DFT results

According to MACE-MPA-0 (machine-learned potential), Zr₂InN (R3̄m) has an average volume per atom of 18 Å³ per atom. According to optB88-vdW, MoSnSSe₃ (P3m1) (pressurized to 1.5 GPa) has an average volume per atom of 22 Å³ per atom. According to GGA-PBEsol, Cu₂HgBrCl₂I (P1) has an average volume per atom of 26 Å³ per atom. At the r²SCAN level, zinc orthosilicate (I4̄2d) shows an average volume per atom of 11 Å³ per atom. When Zn2SiO4 (R-3) is measured, the volume is 12.46 Å³/atom (diffraction). According to r²SCAN, ScHfN₂ (P4/mmm) has an average volume per atom of 11 Å³ per atom. According to LDA, AsBi2P3 (Cm) (remark: doubtful: it relaxed to a cell whose proportions differ from the given one's by over 8%) has an average volume per atom of 24 Å³ per atom. According to r2SCAN+SOC, LaAu4 (I4/mmm) has an average volume per atom of 22 Å³ per atom. At the vdW-DF-cx level, Ag₃Tl₂BiO₆ (C2/m) (+1.6% (100) biaxial strain) shows an average volume per atom of 17 Å³ per atom.